1. Si7C in Amm2, -1% (010) biaxial strain: GGA-PBEsol V/N 17.0 A^3/atom
2. A15 Nb3In, pressure: 6 GPa: MS0 V/N 17.8 A^3/atom; vs expt.: Nb3In (Pm-3n) at ambient pressure: volume = 18.64 Å³/atom (diffraction)
3. Ta8Ge3C in P422: GGA-PBEsol V/N 15.6 A^3/atom
4. chalcopyrite CuAlSe2 in I-42d: r2SCAN+D3(BJ)-ATM V/N 21.4 A^3/atom; vs expt.: volume = 21.54 Å³/atom (diffraction)
5. SnSi3 (tin silicide) in Pmn2_1: PET-OMAD-S (machine-learned potential) V/N 23.1 A^3/atom
6. LiTl2AlCl6 in Fm-3m: HSE V/N 23.9 A^3/atom
7. Ta5Rh intermetallic in Cmmm: optB88-vdW V/N 17.4 A^3/atom
8. Ca2Au2AsSb in P3m1: GGA-PBEsol V/N 22.8 A^3/atom
9. Hf4Ni intermetallic in I4/m, pressure: 6 GPa: SevenNet-0 (machine-learned potential) V/N 18.8 A^3/atom
10. AuIn3As2Te2 in P-4m2: GGA-PBEsol V/N 30.4 A^3/atom
11. Ti2MoAlN2 (titanium molybdenum aluminum nitride) in Imm2, pressure: 12 GPa: r²SCAN V/N 11.3 A^3/atom
12. YHfGe (yttrium hafnium germanide) in P4/nmm: r2SCAN+SOC V/N 22.8 A^3/atom
13. TaNbRu3 in Cmcm: r²SCAN V/N 15.6 A^3/atom
14. GaAl3N2Sb2 in P3m1: HSE V/N 17.9 A^3/atom
15. Rb2HfCl4Br2 in I4/mmm: HSE V/N 32.8 A^3/atom
16. Ca2HfNbN4 (calcium hafnium niobium nitride) in P2/m: GGA-PBEsol V/N 12.2 A^3/atom
17. ZnLa2 intermetallic in P4/mmm: AM05 V/N 28.4 A^3/atom
18. Sc2MoAlGa2 intermetallic in C2/m: HSE V/N 17.7 A^3/atom
19. La2AgCuSi2 (lanthanum silver copper silicide) in P-6m2: DFT-LDA V/N 21.3 A^3/atom
20. NaLi2AuI4 in I-42m: GGA-PBEsol V/N 34.6 A^3/atom
21. YGaSe3 (yttrium gallium selenide) in P3m1: DFT-LDA V/N 25.1 A^3/atom
22. Ti2Ru2C3N in Cmmm: HSE12s V/N 9.9 A^3/atom
23. LiNb3O8 in Cm, at 8 GPa: PET-OMAD-S (machine-learned potential) V/N 12.4 A^3/atom; vs expt.: LiNb3O8 (P21/c) at ambient pressure: volume = 11.39 Å³/atom (diffraction)
24. bcc SeF6: HSE06+D3 (remark: doubtful: two programs disagree under rev-vdW-DF2) V/N 15.7 A^3/atom